First-principles data

1. rock-salt potassium bromide: PBE+D3 elastic tensor component C33 40.0 GPa, elastic tensor component C44 4.7 GPa, elastic tensor component C66 4.7 GPa [measured: C44 = 5.07 GPa (NaCl structure, single crystal, 298 K, adiabatic, ultrasonic)]
2. fluorite-type strontium chloride [Fm-3m, No. 225]: DFT (PBE) elastic tensor component C33 66.9 GPa, elastic tensor component C44 8.5 GPa, elastic tensor component C66 8.5 GPa [measured: C44 = 9.72 GPa]
3. fcc aluminum: r2SCAN+D4 elastic tensor component C33 150 GPa, elastic tensor component C44 50.7 GPa, elastic tensor component C66 50.7 GPa [measured: C44 = 28.5 GPa (single crystal, 293 K, ultrasonic)]
4. perovskite KZnF3 [Pm-3m]: revTPSS elastic tensor component C33 135 GPa, elastic tensor component C44 32.9 GPa, elastic tensor component C66 32.9 GPa [measured: C44 = 38.1 GPa]
5. rock-salt sodium fluoride [Fm-3m, No. 225]: optB86b-vdW elastic tensor component C33 106 GPa, elastic tensor component C44 27.3 GPa, elastic tensor component C66 27.3 GPa [measured: C44 = 28.1 GPa (295 K)]
6. C15 CaAl2 [Fd-3m]: DFT (PBE) elastic tensor component C33 111 GPa, elastic tensor component C44 40.1 GPa, elastic tensor component C66 40.1 GPa
7. chalcopyrite ZnSnP2 [I-42d]: DFT (r2SCAN) elastic tensor component C33 114 GPa, elastic tensor component C44 57.1 GPa, elastic tensor component C66 56.8 GPa
8. rock-salt zirconium mononitride: HSEsol elastic tensor component C33 615 GPa, elastic tensor component C44 135 GPa, elastic tensor component C66 135 GPa [measured: C44 = 138 GPa (295 K, neutron scattering)]
9. clinopyroxene FeCaSi2O6: vdW-DF-cx elastic tensor component C33 198 GPa, elastic tensor component C44 56.3 GPa, elastic tensor component C66 64.2 GPa
10. cubic barium tin oxide [Pm-3m, No. 221]: PBE0 elastic tensor component C33 295 GPa, elastic tensor component C44 104 GPa, elastic tensor component C66 104 GPa
11. paraelectric CDP: PBE+D3 elastic tensor component C33 35.8 GPa, elastic tensor component C44 9.4 GPa, elastic tensor component C66 7.4 GPa
12. KTP-type rubidium titanyl phosphate: r2SCANh elastic tensor component C33 175 GPa, elastic tensor component C44 59.1 GPa, elastic tensor component C66 49.6 GPa
13. diamond cubic Si [Fd-3m]: SCAN elastic tensor component C33 172 GPa, elastic tensor component C44 84.5 GPa, elastic tensor component C66 84.5 GPa [measured: C33 = 165.7 GPa (single crystal, literature standard; sample axes, axes 1 and 2 not cube axes), C44 = 79.2 GPa (cubic, single crystal, 298 K)]
14. Bi2Ge3O9 [P6_3/m, No. 176]: vdW-DF-cx elastic tensor component C33 80.0 GPa, elastic tensor component C44 25.5 GPa, elastic tensor component C66 43.4 GPa
15. C14 Cr2Ti: vdW-DF-cx elastic tensor component C33 308 GPa, elastic tensor component C44 57.7 GPa, elastic tensor component C66 90.5 GPa
16. cubic perovskite rubidium calcium fluoride: r2SCANh elastic tensor component C33 123 GPa, elastic tensor component C44 21.0 GPa, elastic tensor component C66 21.0 GPa
17. cubic Laves phase Mo2Zr: HSE06+D3 elastic tensor component C33 309 GPa, elastic tensor component C44 82.3 GPa, elastic tensor component C66 82.3 GPa
18. α-CsCl [Pm-3m]: PBE+D3 elastic tensor component C33 35.4 GPa, elastic tensor component C44 7.7 GPa, elastic tensor component C66 7.7 GPa [measured: C44 = 8 GPa (single crystal, 293 K, ultrasonic)]
19. α-Al2O3 [R-3c]: DFT (r2SCAN) elastic tensor component C33 504 GPa, elastic tensor component C44 150 GPa, elastic tensor component C66 168 GPa [measured: C33 = 498 GPa (corundum, single crystal, 293 K, ultrasonic), C44 = 147.4 GPa (sapphire, single crystal, 293 K, synthetic, ultrasonic), C66 = 168 GPa (sapphire, single crystal)]
20. Al2Ca3Si3O12 garnet: BEEF-vdW elastic tensor component C33 287 GPa, elastic tensor component C44 94.7 GPa, elastic tensor component C66 94.7 GPa [measured: C44 = 104.6 GPa (grossular, garnet, single crystal, 298 K, 99 mol% grossular)]
21. chalcopyrite zinc silicon phosphide [I-42d, No. 122]: revTPSS elastic tensor component C33 135 GPa, elastic tensor component C44 69.7 GPa, elastic tensor component C66 67.4 GPa
22. K2SO4 [Pnma]: optB88-vdW elastic tensor component C33 65.1 GPa, elastic tensor component C44 14.3 GPa, elastic tensor component C66 21.6 GPa
23. hcp Y [P63/mmc]: DFT (PBE) elastic tensor component C33 80.9 GPa, elastic tensor component C44 25.3 GPa, elastic tensor component C66 26.1 GPa [measured: C33 = 76.9 GPa, C44 = 24.31 GPa (hcp, single crystal, 300 K, adiabatic), C66 = 24.7 GPa]
24. stibnite (antimony sulfide): HSEsol elastic tensor component C33 48.0 GPa, elastic tensor component C44 32.4 GPa, elastic tensor component C66 9.4 GPa
25. Nb2CAs MAX phase [P63/mmc]: vdW-DF3-opt2 elastic tensor component C33 350 GPa, elastic tensor component C44 173 GPa, elastic tensor component C66 113 GPa
26. α-magnesium bismuthide: r2SCAN0 elastic tensor component C33 82.5 GPa, elastic tensor component C44 14.6 GPa, elastic tensor component C66 18.7 GPa
27. KNbO3 (potassium niobium oxide) [Pm-3m, No. 221]: optB86b-vdW elastic tensor component C33 407 GPa, elastic tensor component C44 94.9 GPa, elastic tensor component C66 94.9 GPa [measured: C44 = 90 GPa (cubic perovskite)]
28. dimorphite (tetraarsenic trisulfide): vdW-DF2 elastic tensor component C33 11.7 GPa, elastic tensor component C44 4.8 GPa, elastic tensor component C66 4.7 GPa
29. HfGeO4 (hafnium germanate) [I4_1/a, No. 88]: B3LYP elastic tensor component C33 307 GPa, elastic tensor component C44 80.0 GPa, elastic tensor component C66 121 GPa
30. cubic tin(II) telluride: rev-vdW-DF2 elastic tensor component C33 123 GPa, elastic tensor component C44 16.2 GPa, elastic tensor component C66 16.2 GPa [measured: C44 = 11.72 GPa (298 K)]
31. LiCaAlF6 (lithium calcium aluminum fluoride) [P-31c, No. 163]: HSEsol elastic tensor component C33 114 GPa, elastic tensor component C44 53.8 GPa, elastic tensor component C66 39.5 GPa
32. spinel zinc thiochromite [Fd-3m, No. 227]: DFT (r2SCAN) elastic tensor component C33 145 GPa, elastic tensor component C44 55.9 GPa, elastic tensor component C66 55.9 GPa